First-principles data

We ran r²SCAN on Lu(SeO3)F (010) (P2_1/m, #11) and found that its specific surface energy is 0.50 J m-2.
We ran r²SCAN on SrGa2O(BO3)2 (R-3c, #167) and found that its formation energy per atom is -2.53 eV per atom.
We ran HSE on tetragonal lithium indium oxide and found that its theoretical minimum vertical gap between the valence and conduction bands is 4.15 eV, its theoretical band gap in the presence of spin-orbit coupling is 3.40 eV, its crystal density is 5.84 g/cm³ and its E_hull (compound itself excluded from the hull) is -35 meV/atom. As measured, it has an optical gap of 4.0 eV (from a Tauc plot, at an unstated temperature, by diffuse reflectance, on a powder).
We ran r2SCAN+rVV10 on Cd6PdO8 (Fm-3m, #225) and found that its B_0 is 141 GPa.
When Be35CoSe36 (P1) is calculated with r²SCAN, the net spin moment is 0.00 μ_B/atom.
When InRu2O6 (P-3m1) is calculated with r²SCAN, the crystal density is 6.32 g/cm³, the E_hull (compound itself excluded from the hull) is 78 meV/atom, the cohesive energy (E_coh) is 4.79 eV per atom and the electronic density of states at the Fermi level N(E_F) is 0.31 per eV per atom.
When Y on Sn's site in rutile SnO2 (P42/mnm) is calculated with the study of a defect (r2SCAN, along one configuration coordinate), the full width at half maximum of the defect emission at 300 K is 0.63 eV and the HR factor of the defect is 21.3.
We ran r2SCAN+rVV10 on Pb7SnTe8 (Fm-3m, #225) and found that its modulus of rigidity (G) is 28 GPa and its Young's modulus is 70 GPa.
When the (10-14) surface of PdCu6 (R-3m) is calculated with r²SCAN, the specific surface energy is 1.71 J m-2.
When Ce2Ni2Zn (Immm, #71) is calculated with r2SCAN+rVV10, the net spin moment is 0.00 μ_B/atom.
We ran r²SCAN on Pd5Ga2Si (Pbam) and found that its net spin moment is 0.00 μ_B/atom.
We ran r2SCAN+rVV10 on InSbTe3 (P2_1/m, #11) and found that its B_0 is 25 GPa.
When Sn2P2Se6 (P21/c) is calculated with r2SCAN+rVV10, the B_0 is 25 GPa.
When the (111) surface of La2CdSe4 (Fd-3m) is calculated with r2SCAN+rVV10, the specific surface energy is 0.61 J m-2.
When the (100) surface of Sm2Pd5Cu5 (Cmmm) is calculated with r²SCAN, the specific surface energy is 1.45 J m-2.
When the (021) surface of LiBi3Si2O9 (P21/c) is calculated with r²SCAN, the ionisation energy is 5.25 eV.